## monoclinic ordered Zr2Al0.5In0.5 (Pm, no. 6)
HSE results
calculated band gap: 0.00 eV

## Sc3SnN2 (P63/mmc)
GGA-PBEsol results
calculated band gap: 0.00 eV

## MgCdTe2 (Amm2), +2% uniaxial strain along [010]
revM11 results
calculated minimum direct energy gap: 6.248 eV
median optical transition energy E_med: 9.757 eV

## tetragonal FePdN2 (I-42d, no. 122)
PET-OMat-S (machine-learned potential) results
frequency of the lowest Γ-point optical mode (negative values denote imaginary frequencies): -31.73 1/cm

## monoclinic CaZrP2O8 (C2/m, no. 12)
SevenNet-0 (machine-learned potential) results
remark: without LO-TO splitting
highest phonon wavenumber at q = 0 (without LO–TO splitting): 1150 1/cm

## monoclinic Au3Li7 (C2/m, no. 12)
r²SCAN results
density: 6.974 g/cm^3
avg. NN distance r_NN: 2.662 Å
unit-cell parameter a: 14.25 Å
b-axis lattice constant: 4.151 Å
c-axis length: 5.482 Å
conventional unit cell angle β: 110.1 °

## tetragonal BaCaPt (P4/nmm, no. 129)
PET-MAD-S 1.6 (machine-learned potential) results
formation energy per atom: -0.75 eV atom⁻¹

## hexagonal In2CN2O2 (P63/mmc, no. 194)
BLYP results
remark: doubtful
hole eff. mass (directional harmonic avg.): 1.488 m₀

## β-InSe, +2% biaxial strain in (0001), no Poisson relaxation
r²SCAN+D3(BJ) results
avg. NN distance r_NN: 2.666 Å
minimum distance from In to its nearest neighbors: 2.666 Å
distance from In to its farthest first-shell neighbor: 2.798 Å

## trigonal Ru7Rh2Ni (P3m1, no. 156)
r²SCAN results
formation energy per atom: 0.03 eV atom⁻¹

## EuNiSi3 (I4mm)
r²SCAN results
calculated band gap: 0.00 eV

## chalcopyrite CuBSe2, (100) biaxial strain, ε = -0.5%
r²SCAN results
median optical transition energy E_med: 5.048 eV
strain energy: 0.427 meV per atom
average in-plane stress (tensile positive): -0.769 GPa

## tetragonal USb2 (P4/nmm, no. 129)
r²SCAN results
remark: not the ground state
volume per atom: 28.0 Å^3/atom
observed: volume 26.59 Å³/atom (diffraction)

## HfPtMn (I4mm)
TM results
density of states within about 0.4 eV of the Fermi energy: 0.617 states/eV per atom
maximum site-projected spin moment: 3.332 μB

## rhombohedral Sr3FeRuO8 (R3m, no. 160)
DFT-LDA results
density of states within about 0.4 eV of the Fermi energy: 0.554 states/eV per atom
spin polarisation of the electronic states near the Fermi level: 31.24 %
maximum site-projected spin moment: 2.580 μB

## wurtz-stannite Cu2ZnSiS4, uniaxial [001] strain of +1.5%
r²SCAN results
median optical transition energy E_med: 6.138 eV
strain energy: 1.818 meV per atom
longitudinal stress in uniaxial tension (+) or compression (−): 2.249 GPa

## monoclinic Hf4TiVN4 (Cm, no. 8)
v2-sregTM results
density of states within about 0.2 eV of the Fermi energy: 0.469 states/eV per atom

## rhombohedral TiNb3Co7Cu (R3m, no. 160)
GGA-PBEsol results
calculated band gap: 0.00 eV

## Na2PbI4 (Imma)
PET-OMat-S (machine-learned potential) results
volume per atom: 39.8 Å^3/atom

## orthorhombic ZnGaF5 (Immm, no. 71), uniaxial [100] strain of +1.5%
HSE results
calculated band gap: 6.37 eV

## trigonal NaRhS2 (P-3m1, no. 164)
DFT-LDA results
frequency of the lowest Γ-point optical mode (negative values denote imaginary frequencies): 132.3 1/cm

## cubic VAu3 (Pm-3m, no. 221), ↑↑ spin arrangement
WC results
magnetic moment per atom: 0.84 μB per atom

## monoclinic Ba3Au4In2 (C2/m, no. 12), uniaxial [010] strain of -1.6%
r²SCAN results
calculated band gap: 0.00 eV

## monoclinic Hf2O3 (C2/m, no. 12), uniaxial [010] strain of +1.5%
vdW-DF3-opt1 results
density of states within about 0.2 eV of the Fermi energy: 0.363 states/eV per atom